Computed values

At the TPSS level, tin substituting for antimony in RhSbSe (P213, No. 198) (substituted fraction x = 1/16) (remark: doubtful: it includes the strain energy of another functional's geometry) shows a ΔE_sub of 0.56 eV.
According to DFT-PBEsol, CaB2F8 (C2/m, No. 12) has a theoretical band gap Eg of 7.89 eV.
At the DFT-PBEsol level, a (0001) film of BaPb3 (about 14 Å thick, with In for the outermost Pb) shows an electronic density of states near the Fermi level (within about 0.2 eV) of 0.788 states/eV per atom.
At the r2SCAN+SOC level, a neutral tantalum-on-niobium antisite defect (site 2 of 5) in Ta-Nb-Sn compound TaNb14Sn (P4/mmm, No. 123) (32-atom cell, chemical potentials of the pure elements) (remark: doubtful: it includes the strain energy of another functional's geometry) shows a ΔEf of 0.06 eV.
At the MACE-MPA-0 (machine-learned potential) level, phosphorus substituting for indium in thortveitite-type In2Ge2O7 (C2/m, No. 12) (substituted fraction x = 1/6) shows a ΔE_sub of 2.06 eV.
At the SOGGA level, the Sc-Co-Al compound Sc3Co2Al4 (P-6, No. 174) shows an electronic density of states near the Fermi level (within about 0.4 eV) of 0.605 states/eV per atom, a spin polarization near EF of -7.75 % and a largest on-site spin moment of 0.489 μB.
According to r2SCAN+D3(BJ), SbSeS (Cm, No. 8) has a hole effective mass mh* harmonically averaged over directions of 0.344 m_0 and a formation energy referenced to the C2/m phases of SbSe2 and SbS2 of 8.885 meV per atom.
According to DFT-HSE06, the neutral antimony vacancy (7-fold site) in La3ZrSb5 (lanthanum zirconium antimonide) (P63/mcm, No. 193) (36-atom cell, chemical potentials of the pure elements) (remark: doubtful: it includes the strain energy of another functional's geometry) has a ΔEf of 1.78 eV.
According to r2SCAN+rVV10, the (110) surface of RhNi3Al4 (P4/mmm) (8.2 Å film) has a WF of 4.88 eV.
According to DFT-HSE06, the (100) surface of Pb2SeTe (Pmmn) (13.3 Å film) has a theoretical band gap Eg of 1.13 eV. As measured, bulk PbSe0.5Te0.5 (alloy, Fm-3m) has a band gap of 0.3 eV (300 K, optical gap).
According to DFT (LDA), Ba2SiTeS3 (Cc, No. 9) has a CBM effective mass of 0.98 m_0.
According to DFT-r2SCAN, the (110) facet of ordered Sr0.5Ca1.5Ge (Pmc21, No. 26) (8.5 Å thick film) has a γ_surf of 0.78 J/m².
At the DFT-r2SCAN level, Nb substituting for La in tetragonal LaVO4 (I41/amd) (1 in 6) shows a ΔE_sub of 6.07 eV.
According to DFT-r2SCAN, Ir4MgCd2Si (Amm2) has a mean bond length at the Mg site for 8-fold coordination of 2.689 Å.
According to DFT-HSE06, germanium substituting for aluminum in YIrAl4Si2 (yttrium iridium aluminum silicide) (P4/mmm, No. 123) (substituted fraction x = 1/16) has an electronic density of states near the Fermi level (within about 0.4 eV) of 0.230 states/eV per atom.
At the HISS level, a (001)-oriented slab of Ta-Mo compound Ta3Mo (~11 Å thick ({332} of the parent cubic lattice), outermost Ta replaced by Hf) shows an electronic density of states near the Fermi level (within about 0.2 eV) of 0.615 states/eV per atom.
At the PET-MAD-S 1.6 (machine-learned potential) level, CdHg3Sn2Si2P8 (C2) shows a G_Hill of 31.85 GPa, an E_VRH of 82.56 GPa, a highest zone-center phonon frequency of the computed cell of 499.4 cm⁻¹, a formation energy referenced to the Ama2 phases of Hg2SnSiP4 and Cd2SnSiP4 of 0.157 meV per atom, a ν (Hill average) of 0.296 and a vL (polycrystal) of 4.436 km s⁻¹.
According to HISS, a (001)-oriented slab of Mo-Co compound MoCo2 (thickness ≈ 8 Å, indexed as {0001} in the underlying hexagonal cell, Ru substituted for the outermost Co) has a WF of 5.11 eV.
At the r2SCAN+rVV10 level, a 2D sheet of La2PbI2 (lanthanum lead iodide) (P-3m1, No. 164) (number of layers: 1) shows a cleavage energy of 0.19 J/m².
At the DFT-PBEsol level, the (110) facet of Ti-Ru-Al compound Ti2Ru5Al3 (P2/m, No. 10) (8.3 Å thick film) shows a γ_surf of 3.01 J/m².
At the DFT-r2SCAN level, the Sc-Zr-Ru compound ScZr5Ru4 (P4/mmm, No. 123) shows an electronic density of states near the Fermi level (within about 0.2 eV) of 0.775 states/eV per atom.
According to MS-B86bl, a neutral manganese-on-iron antisite defect in Mn2FeTaO6 (manganese iron tantalum oxide) (R3, No. 146) (40-atom supercell) has a theoretical maximum gap around the Fermi energy of 0.365 eV and a theoretical energy gap between occupied and unoccupied states of 0.365 eV.
At the BEEF-vdW level, a neutral potassium interstitial in KAgSiF6 (P312, No. 149) (27-atom cell, chemical potentials of the pure elements) shows a ΔEf of -1.20 eV.
At the DFT-PBEsol level, the (11-20) facet of Hf4C2SbAs (P-6m2, No. 187) (6.7 Å thick film) shows a γ_surf of 2.17 J/m².